Calculated properties

According to LDA, CaMg3O4 [Cmmm] has a theoretical band gap of 4.1 eV.
In experiments on unstrained ZrO2 (tetragonal, P42/nmc), the band gap is 5.8 eV. According to WC, ZrO2 [P42/nmc] (shear strain of +4.5% between the [100] and [001] directions) has a theoretical band gap of 4.0 eV.
According to SCAN, Sc2SSe2 [Immm] has a theoretical band gap of 0.8 eV.
According to B3LYP, Be3Zn3SeTe5 [P3m1] has a theoretical band gap of 2.3 eV.
According to HSE, KRbLi2Cd2O4 [Cm] has a theoretical band gap of 2.7 eV.
At the revTPSS level, W3Cu2Al3 [P3m1] shows a theoretical band gap of 0.0 eV.
At the r2SCAN0 level, Pb2Hg3Te5 [I-4m2] shows a theoretical band gap of 1.4 eV.
Measurements on unstrained TaAl (phase not stated) find a band gap of 0 eV (metallic, no gap). According to HSE, TaAl [P213] (on the lattice of TaSi) has a theoretical band gap of 0.0 eV.
According to evGW@r2SCAN, CsKRb2Mg4P4 [I4mm] has a theoretical band gap of 2.9 eV.
At the r²SCAN level, Na2RbPS4 [I-42m] shows a theoretical band gap of 3.0 eV.
In the lab, VRu (Pm-3m) shows a band gap of 0 eV (CsCl type, a metal, no gap). According to GW (G0W0 from PBE), CsCl-type VRu has a theoretical band gap of 0.0 eV.
At the r2SCAN+SOC level, ScSbSe [P4/nmm] (+1.5% uniaxial strain parallel to [001]) shows a theoretical band gap of 0.0 eV.
According to DD-RSH-CAM, Zn2Ga3AlO8 [R-3m] (+3% biaxial strain in the (0001) plane) has a theoretical band gap of 5.9 eV.
At the DD-r2SCANH level, solid hydrogen peroxide (HO) (+1.6% equibiaxial strain in (110)) shows a theoretical band gap of 10.6 eV.
At the HSE level, Ba4Pd3PtTe4 [C2] shows a theoretical band gap of 0.8 eV.
At the LDA level, BaAl5 [P6/mmm] (with the lattice vectors of BaGa5) shows a theoretical band gap of 0.0 eV.
At the SCAN+rVV10 level, Sb3AlN3P [P3m1] (on the lattice of In3AlN3P) shows a theoretical band gap of 0.0 eV.
At the PBE0 level, Ca4OS3 [Pmn21] (shear strain of +3.6% between the [100] and [010] directions) shows a theoretical band gap of 4.6 eV.
According to GGA-PBEsol, VNb [Cmmm] has a theoretical band gap of 0.0 eV.
At the HSE level, LiGaC [F-43m] shows a theoretical band gap of 1.7 eV.
At the PBEsol+D3(BJ) level, Ag2GaBSSe3 [P1] (+1% equibiaxial strain in (001)) shows a theoretical band gap of 1.2 eV.
At the HSE level, Sc2AlN3 [Pmmm] shows a theoretical band gap of 1.5 eV.
Experiment gives unstrained BaZnBO3F (P-6) an optical gap of 5.56 eV (UV cut-off). At the RS-DDH level, BaZnBO3F [P-6] (biaxially strained by +3% in the (11-20) plane, cell otherwise fixed) shows a theoretical band gap of 6.8 eV.
According to GGA-PBEsol, PtSeO4 [I-4] (on the lattice of PtSO4) (remark: doubtful: two programs disagree under PBEsol) has a theoretical band gap of 1.1 eV.
According to HISS, AuF3 [P6322] has a theoretical band gap of 0.0 eV.
According to r²SCAN, Zr2ScPt3Pd3In3 [Imm2] has a theoretical band gap of 0.0 eV.
At the HSE level, Ca5B3O9F [Cm] shows a theoretical band gap of 6.1 eV.
According to LDA, Ga6NP2As3 [P3m1] has a theoretical band gap of 0.0 eV.
According to r²SCAN, NaCdIrH6 [F-43m] (at 2.5 GPa) has a theoretical band gap of 3.9 eV.
As measured, unstrained InGaZnO4 (R-3m) has a band gap of 3.5 eV (single crystal). At the PBEsol0 level, InGaZnO4 [R3m] (-1% uniaxial strain parallel to [0001]) shows a theoretical band gap of 3.7 eV.
According to r²SCAN, ScTiMn4 [F-43m] (-3% equibiaxial strain in (111)) (remark: doubtful) has a theoretical band gap of 0.0 eV.
At the DD-RSH-CAM level, RbKMg2Sb2 [P4mm] shows a theoretical band gap of 1.8 eV.